How well do first-principles methods describe C2Cl2FNS (P212121)?

Volume. Calculations give 19.71 Å³/atom with r2SCAN+D3(BJ), 19.84 Å³/atom with r2SCAN+D4, 19.91 Å³/atom with PET-MAD-S 1.6+D3(BJ) (machine-learned potential), 20.9 Å³/atom with HSE06+D3, 19.25 Å³/atom with r2SCAN+rVV10 and 19.25 Å³/atom with rVV10. Experiment gives 20.56 Å³/atom (193 K, diffraction).